We ran DD-RSH-CAM on ordered WSe0.25Te1.75 (Cm, #8) (uniaxially strained by +1.6% along [001], zero transverse strain) and found that its calculated smallest direct gap is 1.118 eV.

Measurements on unstrained SiO2 (P42/mnm) find an optical gap of 8.75 eV (single crystal, 290 K, optical absorption threshold). When alpha-cristobalite silica (+3% uniaxial deformation along [001]) is calculated with hybrid DFT (HSE06), the calculated smallest direct gap is 7.337 eV, the energy relative to the unstrained cell is 1.975 meV/atom and the uniaxial stress, positive in tension is 1.419 GPa.

We ran BEEF-vdW on BaSiP2O8 (C2/m, #12) and found that its calculated smallest direct gap is 5.526 eV.

Experimentally, unstrained MgO (Fm-3m) has a band gap of 7.8 eV. We ran revPBE0 on magnesium oxide (MgO) (P3m1, #156) ([1-100]–[11-20] shear strain: +1.2%) and found that its calculated smallest direct gap is 6.034 eV.

When Sr6SiGeO2 (Imm2) is calculated with DFT (PBEsol) (remark: doubtful: the gap is so narrow that the bands may be crossed or inverted), the calculated smallest direct gap is 0.073 eV.

We ran hybrid DFT (HSE06) on RbKBr2 (Fm-3m) and found that its calculated smallest direct gap is 5.286 eV.

When orthorhombic BeSiN2 (Pna21) (+1.6% biaxial strain in the (001) plane, other dimensions held) is calculated with DD-RSH-CAM, the calculated smallest direct gap is 7.833 eV.

When Rb2PbZnF6 (Fm-3m) is calculated with DD-PBE0, the calculated smallest direct gap is 8.319 eV.

When unstrained V2O5 (Pmmn) is measured, the smallest direct gap is 2.3 eV (powder, diffuse reflectance). We ran hybrid DFT (HSE06) on α-V2O5 (Pmmn) (+4.5% uniaxial strain along [010], other dimensions held) (remark: doubtful: it relaxed to a cell whose proportions differ from the given one's by over 8%) and found that its calculated smallest direct gap is 3.995 eV, its energy relative to the unstrained cell is 14.72 meV/atom and its uniaxial stress, positive in tension is 7.461 GPa.

We ran DFT (PBEsol) on CaZrPbO5 (P-1, #2) and found that its calculated smallest direct gap is 1.653 eV.

In experiments on InGaO3 (β-Ga2O3 type, C2/m), the band gap is 3.3 eV (approximate). When InGaO3 (R3c, #161) is calculated with PBE0, the calculated smallest direct gap is 4.205 eV.

We ran DFT (PBEsol) on LuBiO3 (R-3) (at 2 GPa) and found that its calculated smallest direct gap is 2.351 eV.